Simulation summary

formula; space group; functional; enthalpy of formation [eV per atom]; expt.
orthorhombic magnesium silicon arsenide (MgSiAs2); Pna2_1; r2SCANh; -0.43; -
rhombohedral Sr3Lu(BO3)3; R-3; HSE06; -3.04; -
orthorhombic magnesium beryllium telluride MgBeTe2; Pna2_1; r2SCAN+rVV10; -0.71; -
tetragonal tungsten monoboride; -; PBEsol; -0.43; formation enthalpy -63 kJ/mol (α, tetragonal Bg α-MoB-type, 298 K)
monoclinic CoNi2Pt7 intermetallic; P2/m; r²SCAN; -0.09; -
BaPbTe2; R-3m; r2SCAN+rVV10; -1.27; -
SnNbO4; Cm; r²SCAN; -2.31; -
orthorhombic barium palladium carbide BaPdC8; Pmm2; r2SCAN+rVV10; -0.04; -
Ag8Ir8O27; P-4m2; r²SCAN; -0.59; -
orthorhombic Cs12LiAg5BiTa5Te24; F222; r²SCAN; -0.82; -
L21 Co2VGa; -; r²SCAN; -0.32; formation enthalpy -113.6 kJ/mol, or -0.2943 eV/atom (powder, 298 K, high-temperature direct synthesis calorimetry)
orthorhombic sodium zinc tin arsenide Na2Zn7Sn2As8; Pmmn; r2SCAN+rVV10; -0.32; -
trigonal YSiBO5; P3_121; r²SCAN; -3.21; -
orthorhombic niobium nitride Nb29N50; Amm2; r²SCAN; -0.93; -
trigonal GaCH3Te; P3m1; r2SCAN+rVV10; -0.23; -
hexagonal Ca2Os3Rh intermetallic; P6_3/mmc; r²SCAN; -0.09; -
triclinic mercury(II) selenide (HgSe); P1; r2SCAN+rVV10; -0.21; HgSe (F-43m): formation enthalpy -59.5 kJ/mol (298 K)
orthorhombic sodium indium oxide Na5InO4; Pmmn; HSE06; -1.41; -
TiW2O6; Pbcn; r²SCAN; -2.43; -
CaLuTl2; P4/mmm; r²SCAN; -0.41; -
Ag2Ga; P-62m; r²SCAN; -0.01; -
CoFe4Se4; I4/m; r²SCAN; -0.30; -
orthorhombic Mg7Zn10As2Te14; Fmm2; r²SCAN; -0.69; -
orthorhombic samarium(III) iodide (SmI3); Cmcm; r2SCAN+rVV10; -1.64; SmI3 (β): formation enthalpy -153.4 kcal/mol (298 K)